How well do first-principles methods describe TeBiBr (P3m1)?

Lattice constant c
- lab: 6.47 Å (CdI2 type (C6))
- lab: 6.449 Å (295 K, powder X-ray diffraction)
- lab: 6.48 Å (CdI2 type (C6))
- calculated, r²SCAN+D3(BJ): 6.629 Å

Direct gap
- lab: 0.5 eV (smallest direct gap, 295 K, absorption edge)
- calculated, PBE: 1.46 eV
- calculated, r²SCAN+rVV10: 1.44 eV
- calculated, HSE06+D3(BJ): 1.59 eV
- calculated, r2SCAN: 1.60 eV
- calculated, r²SCAN+D4: 1.50 eV
- calculated, HSE06+D3: 1.59 eV
- calculated, vdW-DF-cx: 1.09 eV
- calculated, HSE06: 1.72 eV
- calculated, LDA: 0.89 eV
- calculated, PBE0: 2.46 eV
- calculated, rev-vdW-DF2: 1.06 eV
- calculated, r²SCAN+D3(BJ): 1.47 eV
- calculated, evGW0 from PBE: 1.95 eV
- calculated, HLE17: 1.69 eV

Density
- lab: 6.65 g/cm³ (experimental density)
- calculated, vdW-DF3-opt2: 6.66 g/cm³
- calculated, r2SCAN: 6.24 g/cm³
- calculated, r²SCAN+D4: 6.48 g/cm³
- calculated, r²SCAN+rVV10: 6.57 g/cm³
- calculated, HSE06+D3: 7 g/cm³
- calculated, optB86b-vdW: 6.61 g/cm³
- calculated, PBE: 5.85 g/cm³
- calculated, r²SCAN+D3(BJ): 6.553 g/cm³
- calculated, r²SCAN+D3: 6.55 g/cm³
- calculated, vdW-DF-cx: 6.73 g/cm³